Computed values

Cs₂Hg₆S₇ (#102), after r2SCAN+rVV10 structural relaxation; mBJ; computed minimum direct band gap: 1.56 eV; vs experimental value: band gap = 1.64 eV (direct)
La₄FeSb₂S₁₀ (#57); DFT-PBEsol; computed minimum direct band gap: 0.09 eV
alpha-KHF2 (I4/mcm); DFT-PBEsol; computed minimum direct band gap: 7.13 eV
KBOC (#160), single point on the r2SCAN geometry; HLE17; computed minimum direct band gap: 6.88 eV
aragonite-type barium carbonate; B3LYP; computed minimum direct band gap: 6.52 eV
CsAg5Te3 (P42/mnm), on the r2SCAN+rVV10 structure; HSE06 with spin-orbit coupling; computed minimum direct band gap: 0.38 eV
Cu2ZnSiS4 (Pmn21); r²SCAN0; computed minimum direct band gap: 3.69 eV; vs experimental value: smallest direct gap = 3.32 eV (wurtz-stannite, 300 K)
Cs₂SnP₂Se₆ (#14); optB88-vdW; computed minimum direct band gap: 1.60 eV; vs experimental value: band gap = 2.06 eV (monoclinic)
B1 barium monotelluride; B3LYP; computed minimum direct band gap: 3.30 eV
AuSe (C2/m); r²SCAN0; computed minimum direct band gap: 2.59 eV
chalcopyrite lithium gallium ditelluride; vdW-DF-cx; computed minimum direct band gap: 1.68 eV; vs experimental value: band gap = 2.41 eV (chalcopyrite, single crystal, 298 K)
szomolnokite (FeSO₄·H₂O); r²SCAN0; computed minimum direct band gap: 5.74 eV
barium manganese trioxide (#186), after r2SCAN+U structural relaxation; HISS; computed minimum direct band gap: 4.56 eV
demicheleite-(Br) (bismuth thiobromide); DFT-HSE06; computed minimum direct band gap: 2.72 eV; vs experimental value: BiSBr (Pnma): smallest direct gap = 2.03 eV (film, photothermal deflection spectroscopy)
CsBa₂SnS₄Cl (#14), after r2SCAN+rVV10 structural relaxation; G₀W₀@PBE; computed minimum direct band gap: 4.22 eV
BiCu₃O₂(SeO₃)₂Cl (#59); HSE06+D3; computed minimum direct band gap: 3.41 eV